GeSb₃Zr₅ (No. 193) by r2SCAN → volume 21 Å³ per atom
Sr2Co4GaSi3 (P4mm) by r2SCAN → volume 17 Å³ per atom
Co₃Ni₅ (No. 10) by r2SCAN → volume 11 Å³ per atom
C₄HfTa₃ (No. 13) by r2SCAN → volume 11 Å³ per atom
Bi₃GaO₆ (No. 36) by HSE06 → volume 16 Å³ per atom
alpha-ThSi2-type LaSi₂ by r2SCAN → volume 22 Å³ per atom
HfSi53 (F-43m) by HSE06 → volume 20 Å³ per atom
Bi₂MnY₆ (No. 189) by r²SCAN+rVV10 → volume 29 Å³ per atom
CaNi₈O₁₆Zn₇ (No. 166) by r²SCAN+U → volume 10 Å³ per atom
Ga₃GeY₂ (No. 25) by r²SCAN+rVV10 → volume 20 Å³ per atom
Sc₃Sn (No. 194) by r2SCAN → volume 23 Å³ per atom
Al₃Hf₂ (No. 43) by r2SCAN → volume 18 Å³ per atom
Ca₂Rh (No. 225) by r²SCAN+rVV10 → volume 27 Å³ per atom
TaNi15Sb4 (P4/mmm) by r2SCAN → volume 12 Å³ per atom
NiPt₂Sn (No. 139) by r2SCAN → volume 15 Å³ per atom
Nd₃O₇Sb (No. 63) by r2SCAN → volume 14 Å³ per atom
Mg₄STe₃ (No. 25) by r2SCAN → volume 31 Å³ per atom
B₂Co₅Mn₂Si (No. 127) by r2SCAN → volume 10 Å³ per atom
CClCs₃O₃ (No. 62) by r²SCAN+rVV10 → volume 26 Å³ per atom
Br₆InNaRb₂ (No. 225) by r²SCAN+rVV10 → volume 33 Å³ per atom
monoclinic Br₄Ti by r²SCAN+rVV10 → volume 34 Å³ per atom; vs experiment: Br4Ti (Pa-3): volume = 35.67 Å³/atom (diffraction)
CsSc₃Te₄ (No. 164) by r2SCAN → volume 31 Å³ per atom
CaCu₃O₁₂V₄ (No. 148) by r²SCAN+U → volume 10 Å³ per atom; vs experiment: CaCu3O12V4 (Im-3): volume = 9.66 Å³/atom (diffraction)
LuO₉Ta₃ (No. 11) by r2SCAN → volume 12 Å³ per atom
As₂Ni₄Tm (No. 136) by r2SCAN → volume 14 Å³ per atom
Al₂Ca₅Sb₆ (No. 55) by HSE06+D3 → volume 27 Å³ per atom
Cu5Al5Pb2 (Cmmm) by r2SCAN → volume 17 Å³ per atom
CPtZr₃ (No. 63) by r²SCAN+rVV10 → volume 18 Å³ per atom
Y2CS (R-3m) by r2SCAN → volume 19 Å³ per atom
Cu₂Se₄SnZn (No. 121) by r2SCAN → volume 23 Å³ per atom; vs experiment: volume = 22.93 Å³/atom (diffraction)
BaF₄Fe (No. 36) by r2SCAN → volume 15 Å³ per atom; vs experiment: volume = 15.33 Å³/atom (diffraction)
Lu₂O₄Sr (No. 62) by r2SCAN → volume 14 Å³ per atom